Simulation summary

Calculations on NaBrF2 (No. 166) (constrained to the NaIF2 lattice) with HSE06@PBE yield a calculated smallest direct gap of 4.757 eV.
Calculations on monoclinic aluminium niobate with PBE yield a calculated smallest direct gap of 3.853 eV.
Calculations on Zn3Al2SnO8 (No. 8) (constrained to the Cd3Al2SnO8 lattice) with HSE03 yield a calculated smallest direct gap of 2.695 eV.
With HSE06@PBE, we obtain for silicon dioxide (No. 180) ((10-10)-plane biaxial strain: -1.2%) a calculated smallest direct gap of 7.789 eV. Measurements on unstrained SiO2 (P42/mnm) find an optical gap of 8.75 eV (single crystal, 290 K, optical absorption threshold).